Simulation summary

formula, space group, case, experiment, method, remark, calculated E_gap [eV]
Cd4SnO5, I4, -, -, SCAN+rVV10, -, 1.24
Y2RePt3Si4, P-4m2, (001) plane strained biaxially by +4.5%, -, HISS, -, 0.00
La2Pd3CuIn4, P-4m2, -, -, rMS-RPBEl, -, 0.00
MgSn3PbSe5, Cm, under uniaxial strain of -0.5% in the [001] direction, -, r²SCAN, -, 0.31
Rb2TeCl4Br2, I4/mmm, under uniaxial strain of +0.8% in the [110] direction, -, r²SCAN, -, 2.37
Ga2Si2O7, C2/m, "uniaxial [001] strain of -3.6%, laterally clamped", -, RS-DDH, -, 7.04
SrSi2-type barium disilicide, -, under 1.5 GPa, "BaSi2 (orthorhombic) at ambient pressure: band gap = 1.3 eV (polycrystal, resistivity vs temperature)", HSE03, -, 0.24
Ni2Cu3Ag3Al2, Pm, -, -, r²SCAN, -, 0.00
Y2Pt3PdGa2, P3m1, -, -, N12, -, 0.00
Pb2HgSSe2, Cmc21, -, -, HSE06, -, 1.37
BiSbO4, Cmmm, -, -, DD-r²SCANH, -, 2.40
lead metaantimonate (PbSb2O6), P-31m, -, "optical gap = 3.54 eV (taking the edge as indirect, at an unstated temperature, by diffuse reflectance, on a powder)", LDA, -, 2.01
Ta6Al7, R-3m, under uniaxial strain of -3% in the [11-20] direction, -, r²SCAN, -, 0.00
C2H6Hg2O6Te2, C2/c, under 6 GPa, -, optB88-vdW, -, 1.82
CsAgCdSe2, I-4m2, -, -, evGW0@r²SCAN, -, 2.01
Sr2BiSbO4BrCl, Pm, under 8 GPa, -, r²SCAN, -, 3.65
Hf5MoRu4, P4/mmm, -, -, HSE06, -, 0.00
WSn2S2Se4, P3m1, under 3 GPa, -, r²SCAN, -, 0.00
SrBi2O4, C2/m, (100) plane strained biaxially by -3%, -, rev-vdW-DF2, -, 2.55
TiTa5NiPt, Pmm2, -, -, r²SCAN, -, 0.00
SnSb4Se7, P-3m1, -, -, r²SCANh, doubtful, 0.46
TiSHCl, R3m, (0001) plane strained biaxially by -0.8%, -, B1WC, -, 2.26
Mo2WN, P63/mmc, -, -, r²SCAN, -, 0.00
K2NiBr4, I4/mmm, -, -, HSE06, -, 2.32
BaSbSe2F, P2_1/c, -, -, GW (G0W0 from r²SCAN), -, 2.35
Ca4Hf3TiO11, Pm, at the lattice parameters of Sr4Hf3TiO11, -, PBEsol, -, 0.00
alpha-TiAu, -, (110) plane strained biaxially by +1.5%, -, r²SCAN, -, 0.00
CoPtNi3Al3, Amm2, (010) plane strained biaxially by +0.5%, -, HSE06, -, 0.00
Ga3Se2S, P3m1, (0001) plane strained biaxially by -0.75%, -, r²SCAN+D3(BJ), -, 1.63
Mg6Co2Ag, P-3m1, -, -, PBEsol+DMFT, -, 0.00
titanium phosphide (TiP), Fm-3m, at the lattice parameters of ScP, -, mTASK, -, 0.00
CsK2Ag3C6, C2/m, -, -, HSE06, -, 3.63